Simulation summary

r2SCAN predicts that monoclinic ordered Ta0.25Nb0.75P [C2, No. 5] (+0.75% strain applied along the [100] axis) has a unit-cell parameter a of 4.751 angstrom, a unit cell dimension b of 11.38 angstrom, a lattice parameter c of 4.717 angstrom, a density of 7.598 g/cm^3, an average nearest-neighbor distance of 2.534 angstrom and a shortest center-to-vertex distance in the Nb coordination polyhedron of 2.534 angstrom. PBE gives FePtNi2 [Pmm2] (-1.5% biaxial strain in the (001) plane) a calculated energy band gap of 0.00 eV. HSE06 gives hexagonal LaBr3 [P63/m] (-2.4% biaxial strain in the (0001) plane) a calculated E_g (direct) of 4.697 eV. In the lab, unstrained LaBr3 (P63/m) shows an optical gap of 5.4 eV (10 K, synchrotron luminescence excitation spectra). r2SCAN predicts that tetragonal Cs2PbBrI5 [I4mm, No. 107] has a density of 4.812 g/cm^3, an average nearest-neighbor distance of 3.195 angstrom, a unit-cell parameter a of 8.309 angstrom, a lattice parameter c of 11.87 angstrom and a mean bond length between the Pb site and its 6 nearest neighbours of 2.947 angstrom. r2SCAN predicts that orthorhombic lanthanum scandium oxide [Pnma, No. 62] (+1.5% strain applied along the [100] axis) (remark: without LO-TO splitting) has an ω_max(Γ) of 661 cm-1. rev-vdW-DF2 predicts that hexagonal CdH2O2 (uniaxial strain ∥ [11-20]: +4.5%, transverse dimensions constant) has a hole eff. mass (directional harmonic avg.) of 1.227 m_e, a strain-induced change in total energy of 5.839 meV per atom and a σ_uniaxial (tensile > 0) of 4.493 GPa. WC gives cubic hafnium(III) nitride (HfN) [Fm-3m, No. 225] (in the unit cell of NbN) (remark: doubtful) an average Fermi velocity of 11.85 10⁵ m/s. MACE-MPA-0 (machine-learned potential) gives trigonal ordered Ge0.5Si0.5C [P3m1, No. 156] (+1.2% (11-20) biaxial strain) a min. optical phonon freq. at Γ (imag. as negative) of 191.7 cm-1. SevenNet-l3i5 (machine-learned potential) gives tetragonal IrNiCu4Ga4 [P4mm, No. 99] (-2.25% strain applied along the [001] axis) a volume per atom of 13.3 A^3/atom. LDA predicts that ZrTiO4 [P21] has a shortest center-to-vertex distance in the Zr coordination polyhedron of 2.023 angstrom and a longest Zr–neighbour distance in the first coordination sphere of 2.193 angstrom. PBEsol gives MgCdZn4O6 [Cm] (+5.4% shear strain between [001] and [010]) an average nearest-neighbor distance of 1.981 angstrom, a shortest center-to-vertex distance in the Zn coordination polyhedron of 1.937 angstrom and a longest Zn–neighbour distance in the first coordination sphere of 1.998 angstrom. GFN1-xTB (tight binding) gives trigonal ordered Ga0.5Al0.5As [P3m1, No. 156] a stiffness matrix element C44 of 23.83 GPa, a VRH Poisson's ratio of 0.293, a calculated Vickers hardness (empirical relation) of 4.442 GPa, an isotropic aggregate V_P of 4.735 km/s, a v_t (polycrystal) of 2.560 km/s and a θ_D^el of 300.0 K. MACE-MPA-0 (machine-learned potential) predicts that trigonal IrNiCu [P3m1, No. 156] has an incompressibility of 222 GPa. PBEsol predicts that GaAlN2 [P3m1] (-1% uniaxial strain along [0001]) has a hole eff. mass (directional harmonic avg.) of 0.693 m_e, a strain-induced change in total energy of 1.198 meV per atom and a σ_uniaxial (tensile > 0) of -3.376 GPa. rigid-ion Morse (force field) predicts that trigonal Sr2CaO3 [P-3m1, No. 164] has a volume per atom of 15.8 A^3/atom. PBEsol gives antifluorite disodium selenide a volume per atom of 26.0 A^3/atom. In the lab, Na2Se (Fm-3m) shows a volume of 26.31 Å³/atom (diffraction). PBEsol gives double perovskite Ba2ZnMoO6 (-0.75% (001) biaxial strain) (remark: doubtful) an electron effective mass of 1.41 m_e. PBE predicts that cubic Fe8Ni8Ga6Si7 [Fm-3m, No. 225] has a heat of formation of -0.28 eV atom⁻¹. PET-MAD-S 1.6 (machine-learned potential) gives orthorhombic ordered KCl0.75Br0.25 [Pmmm, No. 47] (+2.4% (010) biaxial strain) a volume per atom of 28.8 A^3/atom. PBEsol predicts that wurtzite CdSe [P63mc] (remark: without LO-TO splitting) has an ω_max(Γ) of 184 cm-1. LDA predicts that rhombohedral ordered Sn0.5Ge0.5Te [R-3m, No. 166] (-0.8% (0001) biaxial strain) has a strain-induced change in total energy of 0.998 meV per atom and a mean biaxial stress (tension positive) of -0.643 GPa. r2SCAN gives orthorhombic Na2NiO2 [Immm, No. 71] (uniaxial strain ∥ [100]: +3%, transverse dimensions constant) (remark: without LO-TO splitting) an ω_max(Γ) of 598 cm-1. PBE predicts that monoclinic ordered Hf0.5Ti0.5Ge0.5Si1.5 [C2, No. 5] has a shortest center-to-vertex distance in the Ge coordination polyhedron of 2.612 angstrom and a longest Ge–neighbour distance in the first coordination sphere of 3.322 angstrom. PBE gives orthorhombic Y3TaO7 [Cmmm, No. 65] (in the unit cell of La3TaO7) a hole eff. mass (directional harmonic avg.) of 1.633 m_e. SevenNet-0 (machine-learned potential) predicts that Cd2SSe [Pmn21] has a volume per atom of 28.0 A^3/atom. PET-OMat-S (machine-learned potential) predicts that Zr2PtNiSi4 [Pm] has a Hill shear modulus of 57.20 GPa and a Young's modulus (Voigt–Reuss–Hill average) of 151.7 GPa. PBEsol predicts that AlB2P2As [P3m1] (+2% biaxial strain in the (10-10) plane) has a lattice parameter c of 9.160 angstrom, a density of 3.444 g/cm^3, an average nearest-neighbor distance of 2.086 angstrom, a shortest center-to-vertex distance in the Al coordination polyhedron of 2.376 angstrom, a longest Al–neighbour distance in the first coordination sphere of 2.418 angstrom and an ε_zz (z normal to the (10-10) plane) of -1.210 %. PBEsol gives orthorhombic AgAuO [Cmme, No. 67] (remark: doubtful) a heat of formation of -0.03 eV atom⁻¹. PBEsol gives SiO2 [Pna21] (+1.5% shear strain between [100] and [010]) (remark: doubtful) a hole eff. mass (directional harmonic avg.) of 2.774 m_e. r2SCAN gives Al2O3 [Pna21] (-2.4% biaxial strain in the (010) plane) a strain-induced change in total energy of 14.16 meV per atom and a mean biaxial stress (tension positive) of -10.40 GPa. PET-OMat-S (machine-learned potential) predicts that YAl3Ga2N6 [P3m1] (-3.6% biaxial strain in the (0001) plane, other dimensions held) has a min. optical phonon freq. at Γ (imag. as negative) of 87.74 cm-1. SCAN predicts that NbAs [I41md] (+2% biaxial strain in the (110) plane) has a volume per atom of 18.0 A^3/atom. Experimentally, unstrained NbAs (I41md) has a volume of 17.39 Å³/atom (diffraction).